VPtS2Se2 [C2/m], ε_[001] = +2%, uniaxial
functional: r2SCAN+rVV10
total magnetic moment per atom: 0.21 μB/atom

Fe5CuSe6 [R-3], (0001)-plane biaxial strain: +1.5%, cell clamped out of plane
functional: PBEsol
total magnetic moment per atom: 0.98 μB/atom

CrNbN2 [R-3m]
functional: LDA
total magnetic moment per atom: 0.41 μB/atom

Ni
functional: r²SCAN
total magnetic moment per atom: 0.73 μB/atom
observed: saturation moment per atom = 0.6158 μB (0 K, saturation magnetisation)

VSe2, sheet, +1% uniaxial strain along a shortest lattice vector
functional: r²SCAN
remark: not the ground state; doubtful
total magnetic moment per atom: 0.32 μB/atom

VPtSSe3 [P3m1], -1.6% (0001) biaxial strain
functional: LDA
total magnetic moment per atom: 0.18 μB/atom

B20 MnSi, ε = +2.4% along [110], all other strain components zero
functional: PBEsol
total magnetic moment per atom: 0.48 μB/atom
observed: unstrained MnSi (P213): saturation moment per atom = 0.2 μB (magnetization measurement)

Pt3CoNi8 [Pmmm], cell parameters taken from Fe3CoNi8
functional: PBEsol
total magnetic moment per atom: 0.61 μB/atom

Sr2BiFeO6 [Fm-3m]
functional: HSE06
remark: not the ground state
total magnetic moment per atom: 0.50 μB/atom

Ba2RuNbO6 [P4/mmm], +1.5% (110) biaxial strain
functional: PBEsol
total magnetic moment per atom: 0.11 μB/atom

RuCoPtRh [P4mm]
functional: PBEsol
remark: doubtful
total magnetic moment per atom: 0.38 μB/atom

Fe3RhN [Pm-3m]
functional: PBE
remark: doubtful: the result may owe much to the strain of another method's geometry
total magnetic moment per atom: 1.43 μB/atom
observed: saturation moment per atom = 1.66 μB (powder, saturation magnetisation)

CaCo4O8 [R-3m], ε_[0001] = -1%, uniaxial
functional: PBE
total magnetic moment per atom: 0.15 μB/atom

InVCSn [P3m1], pressurized to 2 GPa
functional: PBEsol
total magnetic moment per atom: 0.05 μB/atom

α-CsCrCl3 [P63/mmc], spins ferromagnetic
functional: r²SCAN
total magnetic moment per atom: 0.80 μB/atom

MnTe [Cmcm], ε_[010] = -1.2%, uniaxial
functional: rev-vdW-DF2
total magnetic moment per atom: 0.00 μB/atom